r²SCANh run on Ce1 K2 O8 P2 (I4_1/amd, #141) finished: volume = 16 Å^3/atom; vs experimental value: volume 15.86 Å³/atom (diffraction)
revPBE+D3 run on potassium zinc tin selenide (K2ZnSn2Se6) (P4/ncc, #130) finished: volume = 29 Å^3/atom; vs experimental value: volume 29.55 Å³/atom (293 K, diffraction)
GGA-PBEsol run on Cs1 O6 Sc1 Se2 (Pnma, #62) finished: volume = 17 Å^3/atom; vs experimental value: volume 17.12 Å³/atom (298 K, diffraction)
PET-OMat (a learned potential that was trained on PBE), at its own relaxed structure and not DFT's run on ZrCl3 (P63/mcm) finished: volume = 33 Å^3/atom; vs experimental value: ZrCl3 (C2/m): volume 40.84 Å³/atom (diffraction)
GGA-PBEsol run on beta-magnesium molybdate finished: volume = 13 Å^3/atom; vs experimental value: volume 13.23 Å³/atom (293 K, diffraction)
r²SCAN0 run on spinel zinc gallate (Fd-3m, #227) finished: volume = 10 Å^3/atom
DFT-LDA run on ZrCl4 (P2/c) finished: volume = 25 Å^3/atom; vs experimental value: volume 27.82 Å³/atom (diffraction)
rVV10 run on YSAG (yttrium scandium aluminum garnet) finished: volume = 12 Å^3/atom; vs experimental value: volume 11.55 Å³/atom (diffraction)